PBE predicts that In3AuSn intermetallic (Cm) has a mean atomic volume of 26.4 Å3/atom.

PET-OMat-S+D3(BJ) (machine-learned potential) gives W2S3Se (P3m1) a mean atomic volume of 18.2 Å3/atom.

PET-OMAD-S (machine-learned potential) gives Na2PtC2 (P-3m1) a mean atomic volume of 18.2 Å3/atom.

PET-OMat-S (machine-learned potential) gives CoSc3BC3 (Cm) (+0.75% uniaxial strain parallel to [100]) a mean atomic volume of 11.6 Å3/atom.

LDA gives ordered Cs0.5K0.5F (P4/mmm) a mean atomic volume of 21.4 Å3/atom.

PBE+D3(BJ) gives vanadium sulfide (VS2) (P-3m1) ((0001) biaxial strain, ε = +1.2%) a mean atomic volume of 16.2 Å3/atom.

r2SCAN gives ordered In0.75Al0.25P (P-43m) ((001) biaxial strain, ε = +2.4%) a mean atomic volume of 24.8 Å3/atom.

PBE predicts that lead zirconium niobium oxide (Pb2ZrNbO6) (P4/mmm) has a mean atomic volume of 14.1 Å3/atom.

PBE+D3(BJ) gives InTe (P63/mmc) a mean atomic volume of 35.4 Å3/atom. Experiment gives InTe (Fm-3m) a volume of 29.22 Å³/atom (diffraction).

r2SCAN gives Y2PF3 (Cmmm) (at 2 GPa) a mean atomic volume of 23.2 Å3/atom.

PBE predicts that CdZnSe2 (P-4m2) has a mean atomic volume of 26.5 Å3/atom.

PBE predicts that CdZnTe2 (P4/mmm) has a mean atomic volume of 26.8 Å3/atom.

PET-OMat-S (machine-learned potential) predicts that ordered Al0.5In0.5N (R-3m) has a mean atomic volume of 10.7 Å3/atom.

LDA gives TaNbTiVO8 (Cm) a mean atomic volume of 12.3 Å3/atom.

rVV10 gives 1T-CrSe2 (+1% uniaxial strain parallel to [11-20]) a mean atomic volume of 20.9 Å3/atom.

PBE predicts that PbCsBrCl2 perovskite (P4/mmm) (+1.5% uniaxial strain parallel to [001]) has a mean atomic volume of 40.0 Å3/atom.